Mg2PbZnTe4 in R3m, on the lattice of Mg2HgZnTe4
functional: LDA
m<sub>e</sub>*: 0.19 m_e

HfZrGeO<sub>6</sub> in No. 156
functional: GGA-PBEsol
remark: doubtful
m<sub>e</sub>*: 1.09 m_e

SrCaSn2O6 in Fm-3m, at 2.5 GPa
functional: GGA-PBE
m<sub>e</sub>*: 0.21 m_e

MgGeAs<sub>2</sub> in No. 33
functional: r2SCAN+D3(BJ)
remark: doubtful
m<sub>e</sub>*: 0.42 m_e

cuprite (Cu<sub>2</sub>O), under uniaxial strain of +2% in the [110] direction
functional: r²SCAN
m<sub>e</sub>*: 0.94 m_e
experimental value: unstrained Cu2O (cuprite, Pn-3m): electron mass = 0.99 m_e

Ba<sub>3</sub>HfZr<sub>2</sub>O<sub>9</sub> in No. 123
functional: GGA-PBE
m<sub>e</sub>*: 0.52 m_e

ordered Rb<sub>0.5</sub>Li<sub>0.5</sub>TaO<sub>3</sub> in No. 38, under biaxial strain of -1% in the (001) plane
functional: revPBE
m<sub>e</sub>*: 0.54 m_e

corundum-type In2O3 in R-3c, +1% biaxial strain in the (10-10) plane, other dimensions held
functional: GGA-PBE
m<sub>e</sub>*: 0.13 m_e
experimental value: unstrained In2O3 (Ia-3): electron mass = 0.3 m_e (density-of-states)

Br1 Cl1 N2 Ti2 in Pmm2
functional: LDA
m<sub>e</sub>*: 0.26 m_e

Ba<sub>2</sub>TiSnO<sub>6</sub> in No. 123
functional: GGA-PBEsol
remark: doubtful
m<sub>e</sub>*: 0.66 m_e

Sb<sub>2</sub>Se<sub>3</sub> in No. 62, under uniaxial strain of +1.5% in the [010] direction
functional: PBE+D3(BJ)
remark: doubtful
m<sub>e</sub>*: 0.16 m_e
experimental value: unstrained Sb2Se3 (Pnma): electron mass = 2.2 m_e

ordered Ge<sub>0.5</sub>Si<sub>0.5</sub>S<sub>2</sub> in No. 82, under uniaxial strain of +2.4% in the [110] direction
functional: GGA-PBE
m<sub>e</sub>*: 1.24 m_e